* S5Se3W4 [P3m1, No. 156], -1% biaxial strain in the (0001) plane: MACE-MPA-0+D3(BJ) (machine-learned potential) cell volume per atom 18 Å³ per atom
* chromous bromide [C2/m, No. 12]: rVV10 (remark: not the ground state) cell volume per atom 27 Å³ per atom
* zinc monosulfide [P6_3mc, No. 186]: Stillinger-Weber (force field) cell volume per atom 20 Å³ per atom; vs experiment: volume 19.78 Å³/atom (16-layer polytype, diffraction)
* Co2Fe5Ni2Pd [P4/mmm, No. 123]: PET-OMat-S (machine-learned potential) cell volume per atom 12 Å³ per atom